DFT results

RhPdO2 (R-3m), -2% uniaxial strain along [11-20] by r2SCAN => lattice parameter c 18.17 Å, mass density 8.389 g/cm³, mean nearest-neighbour distance 2.004 Å, distance from oxygen to the closest atom in its first coordination shell 1.999 Å, longest center-to-vertex distance in the O coordination polyhedron 2.029 Å, average transverse strain 0.625 % [experiment: unstrained RhPdO2 (R-3m): a = 3.024, c = 18.096 Å (295 K, powder X-ray diffraction)]